Calculated properties

Compound & Space group & System & Theory & Remark & Result & observed \\
\hline
scheelite-type CaMoO4 & I41/a & +1% biaxial strain in the (110) plane, other dimensions held & DFT (PBEsol) & without LO-TO splitting & ω$_{max}$(Γ) 875 1/cm & unstrained CaMoO4 (I41/a): highest zone-centre phonon = 877 cm⁻¹ (Raman spectroscopy) \\
BaBi$_2$O$_4$ & R$\bar{3}$m & - & HSE06+D3 & - & calculated lowest direct band-gap energy E$_{dir}$ 3.761 eV & - \\